First-principles data

Ba2O6PbZr (#225), +1.5% biaxial strain in the (111) plane / PBE0@PBE / theoretical band gap 4.4 eV
ordered Ge0.25Si0.75O2 (#12), -1% biaxial strain in the (100) plane / PBEsol / theoretical band gap 4.1 eV
CSi (#194) / rev-vdW-DF2 / theoretical band gap 0.7 eV; vs experimental value: CSi (phase not stated): band gap 3.0 eV (298 K)
SSeTe2Ti2, 2D sheet, +1% biaxial strain in its plane / LDA / theoretical band gap 0.0 eV
Ge2SbScTe5 (#156) / rVV10 / theoretical band gap 0.4 eV
BaO6PbTi2 (#25) / GW (G0W0 from PBE) / theoretical band gap 3.7 eV
La2VAlO6 (P4/mmm) / PBE / theoretical band gap 0.0 eV
Br2Cd3Cl2F2 (#69), -0.5% uniaxial strain along [001] / HSE06@PBE / theoretical band gap 3.3 eV
Al4CuNi (#123), on the lattice of AgCuAl4 / LDA / theoretical band gap 0.0 eV
Ba3Mo2O7 (I4/mmm), -1% biaxial strain in the (110) plane / PBEsol / theoretical band gap 0.0 eV
CaO6PbZr2 (#123) / PBEsol / theoretical band gap 2.9 eV
tetragonal O2Zr / vdW-DF-cx / theoretical band gap 3.9 eV; vs experimental value: band gap 5.8 eV (tetragonal)
LiNa2CuSe2 (P-6m2), +1% biaxial strain in the (0001) plane, other dimensions held / PBEsol0 / theoretical band gap 2.1 eV
CuInAl4S8 (R3m), -1.5% biaxial strain in the (11-20) plane, other dimensions held / PBE / theoretical band gap 1.1 eV
metacinnabar (HgS) / LDA+U / theoretical band gap 0.0 eV; vs experimental value: HgS (F-43m): optical gap 0.54 eV (film, absorption edge from transmission and reflection)
kesterite Cu2ZnSnSe4 (I-4), +1.5% biaxial strain in the (001) plane / PW91 / theoretical band gap 0.0 eV; vs experimental value: unstrained Cu2ZnSnSe4 (kesterite, I-4): band gap 1.05 eV (direct, at zone centre, diffuse reflectance and transmission)